Simulation summary

| Compound | Symmetry | Functional | Shear modulus [GPa] | Elastic modulus [GPa] | ν | Volumetric mass density [g cm⁻³] | Incompressibility K [GPa] | Universal anisotropy index A^U | experimental value |
|---|---|---|---|---|---|---|---|---|---|
| indium(I) sulfide | P31m | r²SCAN+rVV10 | 13.8 | 36.0 | 0.30 | 5.85 | 30.5 | 4.0 | In2S (phase not stated): density 5.87 g/cm³ |
| wurtzite-derived manganese germanium nitride | - | r2SCAN | 75.9 | 198 | 0.30 | 5.46 | 167 | 0.10 | density 5.388 g/cm³ (MgGeN2 type, orthorhombic, calculated from unit cell) |
| P4Ru6Zr | P-6m2 | r2SCAN | 107 | 282 | 0.32 | 9.08 | 263 | 0.19 | - |
| AgO8Pd6Y | Pm-3 | r2SCAN | 49.0 | 135 | 0.38 | 8.30 | 188 | 0.48 | - |
| B7H8O16Sm | P-1 | r²SCAN+rVV10 | 24.1 | 60.5 | 0.26 | 2.85 | 33.6 | 3.9 | - |
| Ag5Au5Zn2 | C2/m | r2SCAN | 24.3 | 68.4 | 0.41 | 13.6 | 121 | 2.4 | - |
| Au2LaPd3 | P6/mmm | r2SCAN | 49.4 | 132 | 0.34 | 12.1 | 133 | 0.20 | - |
| CaIn2Mg6 | P4/mmm | r2SCAN | 13.1 | 35.5 | 0.35 | 3.08 | 39.4 | 11 | - |
| C2Nb4PZn | P-6m2 | r2SCAN | 123 | 303 | 0.23 | 7.23 | 187 | 0.10 | - |
| ordered GeTe0.8Se0.2 | C2/m | r²SCAN+rVV10 | 47.5 | 112 | 0.17 | 6.27 | 57.0 | 1.3 | GeTe0.8Se0.2 (alloy, R3m): bulk modulus 45 GPa (synchrotron powder XRD in a diamond anvil cell) |
| B4La2Ru5 | Fmmm | r2SCAN | 70.6 | 187 | 0.33 | 8.68 | 179 | 0.30 | - |
| AgZnAsO4 | I-4 | r2SCAN | 15.3 | 41.4 | 0.35 | 5.08 | 39.2 | 1.9 | - |
| ScYZn | P4/nmm | r2SCAN | 30.3 | 78.0 | 0.29 | 4.61 | 60.1 | 0.45 | - |
| PtGe | C2/m | r2SCAN | 32.6 | 91.2 | 0.40 | 13.1 | 142 | 3.3 | - |
| HfN6Ta3 | P2_1/m | r2SCAN | 150 | 386 | 0.29 | 12.3 | 299 | 0.24 | - |
| Ir2La5Zn5 | C2/m | r2SCAN | 11.1 | 31.4 | 0.41 | 7.81 | 55.8 | 2.3 | - |
| Co3Pd | P6_3/mmc | r2SCAN | 78.6 | 209 | 0.33 | 9.89 | 204 | 0.34 | - |
| Ag9LaZn3 | C2/m | r2SCAN | 26.2 | 71.8 | 0.37 | 9.21 | 93.4 | 0.58 | - |
| AgLa4SSe2 | P2/m | r²SCAN+rVV10 | 28.5 | 75.3 | 0.32 | 6.32 | 70.0 | 1.7 | - |
| Ag3Bi2K2Rb | R-3m | r²SCAN+rVV10 | 12.3 | 31.1 | 0.27 | 5.92 | 22.1 | 0.66 | - |
| CuGaMg14 | P-6m2 | r2SCAN | 24.8 | 62.6 | 0.26 | 2.35 | 43.8 | 0.06 | - |
| GeSb2Se4 | R-3m | r²SCAN+rVV10 | 26.1 | 64.3 | 0.23 | 5.85 | 37.3 | 1.2 | - |
| Mn3Cr2O8 | C2/m | r²SCAN+U | 87.2 | 216 | 0.24 | 4.85 | 128 | 0.40 | - |
| PbZnBP2O9 | P-1 | r2SCAN | 26.9 | 70.0 | 0.30 | 4.80 | 49.7 | 2.7 | - |
| Au3PtZn8 | Fmmm | r2SCAN | 12.6 | 35.7 | 0.42 | 10.5 | 43.4 | 4.5 | - |
| Y2NiZnSi2 | Pmm2 | r2SCAN | 61.0 | 152 | 0.25 | 5.23 | 98.4 | 0.15 | - |
| AgPdZr4 | Cmmm | r2SCAN | 46.2 | 123 | 0.33 | 7.76 | 119 | 0.98 | - |
| Al3Ru4Zr | P4/mmm | r2SCAN | 103 | 265 | 0.29 | 8.36 | 210 | 0.01 | - |
| rubidium auride | Pm-3m | r2SCAN | 9.2 | 23.1 | 0.26 | 6.81 | 16.0 | 0.17 | density 6.78 g/cm³ (CsCl type) |
| Hf4InTe8 | R-3m | r²SCAN+rVV10 | 19.7 | 45.1 | 0.15 | 7.18 | 16.9 | 2.2 | - |
| AgBa2O6Pt | I4/m | r2SCAN | 30.8 | 83.7 | 0.36 | 7.71 | 101 | 0.48 | - |
| Ga4IrRu2 | I4/mmm | r2SCAN | 98.3 | 252 | 0.28 | 10.7 | 195 | 0.02 | - |